Calculated properties

AgIrPt<sub>2</sub> (Pmmm, No. 47) / HSE06 (remark: without LO-TO splitting) / highest Γ-point phonon frequency: 194 cm^-1
MnCo2Sn (Fm-3m), +1.12% shear strain between [110] and [001] / PET-OMat-S (machine-learned potential) (remark: without LO-TO splitting) / highest Γ-point phonon frequency: 246 cm^-1
ordered SnS<sub>0.5</sub>Se<sub>0.5</sub> (I4<sub>1</sub>/amd, No. 141), constrained to the Pb<sub>2</sub>SSe lattice / optB88-vdW (remark: without LO-TO splitting) / highest Γ-point phonon frequency: 140 cm^-1
SSe<sub>2</sub>Y<sub>2</sub> (Immm, No. 71) / LDA (remark: without LO-TO splitting) / highest Γ-point phonon frequency: 276 cm^-1
ordered AlP<sub>0.25</sub>As<sub>0.5</sub>Sb<sub>0.25</sub> (P-4m2, No. 115), constrained to the Ga<sub>4</sub>PAs<sub>2</sub>Sb lattice / GFN1-xTB (tight binding) (remark: without LO-TO splitting) / highest Γ-point phonon frequency: 348 cm^-1
AuScTe<sub>2</sub> (R-3m, No. 166) / PBEsol (remark: without LO-TO splitting) / highest Γ-point phonon frequency: 251 cm^-1
CoLaY (Immm, No. 71), under 4 GPa / r2SCAN (remark: without LO-TO splitting) / highest Γ-point phonon frequency: 195 cm^-1
AuIn<sub>3</sub>Sb<sub>4</sub> (I-42m, No. 121) / MACE-MPA-0 (machine-learned potential) (remark: without LO-TO splitting) / highest Γ-point phonon frequency: 154 cm^-1
α-MnSe (Fm-3m) / PBEsol (remark: not the ground state; without LO-TO splitting) / highest Γ-point phonon frequency: 190 cm^-1
CoGaMn (I4mm, No. 107) / PBEsol (remark: without LO-TO splitting) / highest Γ-point phonon frequency: 274 cm^-1
Hg<sub>4</sub>Mg<sub>2</sub>SSe<sub>5</sub> (Cm, No. 8), (100) plane strained biaxially by +1.5% / HSE06 (remark: without LO-TO splitting) / highest Γ-point phonon frequency: 324 cm^-1
NbAu5 (Cmmm) / HSE06 (remark: without LO-TO splitting) / highest Γ-point phonon frequency: 168 cm^-1
NbPd<sub>4</sub>Ti (Pmmm, No. 47) / PET-OMAD-S (machine-learned potential) (remark: without LO-TO splitting) / highest Γ-point phonon frequency: 223 cm^-1
AgSe<sub>2</sub>Tl (R-3m, No. 166) / HSE06 (remark: without LO-TO splitting) / highest Γ-point phonon frequency: 127 cm^-1
ordered In<sub>0.2</sub>Ga<sub>0.6</sub>Al<sub>0.2</sub>As (Imm2, No. 44) / r2SCAN (remark: without LO-TO splitting) / highest Γ-point phonon frequency: 377 cm^-1
PSiTl (R3m, No. 160) / PBEsol (remark: without LO-TO splitting) / highest Γ-point phonon frequency: 457 cm^-1
PbHg$_{2}$MgTe$_{4}$ (I$\bar{4}$) / r2SCAN (remark: without LO-TO splitting) / highest Γ-point phonon frequency: 228 cm^-1
Cd<sub>3</sub>SSe<sub>3</sub>Sn (R3m, No. 160), under 1 GPa / SevenNet-l3i5 (machine-learned potential) (remark: without LO-TO splitting) / highest Γ-point phonon frequency: 208 cm^-1
BeCd2ZnS4 (R3m), +2.4% uniaxial strain along [11-20], other dimensions held / r2SCAN (remark: without LO-TO splitting) / highest Γ-point phonon frequency: 600 cm^-1
Al<sub>2</sub>In<sub>2</sub>NP<sub>3</sub> (Pmm2, No. 25), +3% strain applied along the [010] axis / PBEsol (remark: without LO-TO splitting) / highest Γ-point phonon frequency: 632 cm^-1
Bi<sub>3</sub>Br<sub>2</sub>ISr<sub>6</sub> (C2/m, No. 12), (001) plane strained biaxially by +1.5% / MACE-MPA-0 (machine-learned potential) (remark: without LO-TO splitting) / highest Γ-point phonon frequency: 118 cm^-1
O<sub>4</sub>SiTi (I-4m2, No. 119) / rigid-ion Morse (force field) (remark: without LO-TO splitting) / highest Γ-point phonon frequency: 851 cm^-1
ordered PtS<sub>0.5</sub>Se<sub>1.5</sub> (Cm, No. 8), under 6 GPa / rVV10 (remark: without LO-TO splitting) / highest Γ-point phonon frequency: 298 cm^-1
ordered Mg<sub>0.5</sub>Cd<sub>0.5</sub>S<sub>0.5</sub>Se<sub>0.5</sub> (P3m1, No. 156) / PBEsol (remark: without LO-TO splitting) / highest Γ-point phonon frequency: 311 cm^-1
C<sub>3</sub>Hf<sub>2</sub>Nb (P-3m1, No. 164), +1.6% strain applied along the [0001] axis / MACE-MPA-0 (machine-learned potential) (remark: without LO-TO splitting) / highest Γ-point phonon frequency: 626 cm^-1
Ag<sub>7</sub>Sn (Fm-3m, No. 225), (111) plane strained biaxially by +1.5% / HSE12s (remark: without LO-TO splitting) / highest Γ-point phonon frequency: 155 cm^-1
Ca2ScTaO6 (P4/mmm) / PBEsol (remark: without LO-TO splitting) / highest Γ-point phonon frequency: 884 cm^-1
orthorhombic O<sub>5</sub>V<sub>2</sub> (Pmmn, No. 59), +4.5% strain applied along the [010] axis / PBEsol (remark: without LO-TO splitting) / highest Γ-point phonon frequency: 999 cm^-1 [experiment: unstrained O5V2 (layered O5V2 (PDF 41-1426), Pmmn): highest zone-centre phonon = 996 cm⁻¹ (powder, operando Raman spectroscopy)]
Co<sub>2</sub>Ir<sub>3</sub>Ti<sub>3</sub> (P-62m, No. 189), -3.6% uniaxial deformation along [0001], cell otherwise fixed / r2SCAN (remark: without LO-TO splitting) / highest Γ-point phonon frequency: 297 cm^-1
orthorhombic CuGeO<sub>3</sub> (Pmma, No. 51), -1.5% uniaxial deformation along [010], cell otherwise fixed / rVV10 (remark: not the ground state; without LO-TO splitting) / highest Γ-point phonon frequency: 787 cm^-1 [experiment: unstrained CuGeO3 (orthorhombic, Pmma): highest zone-centre phonon = 880 cm⁻¹ (powder, 300 K, FT-Raman spectroscopy)]
N<sub>3</sub>TaTi<sub>2</sub> (R32, No. 155) / PET-OMat-S (machine-learned potential) (remark: without LO-TO splitting) / highest Γ-point phonon frequency: 591 cm^-1
fluorite-type PtSn2 (Fm-3m), -1% biaxial strain in the (111) plane / PET-OMAD-S (machine-learned potential) (remark: without LO-TO splitting) / highest Γ-point phonon frequency: 144 cm^-1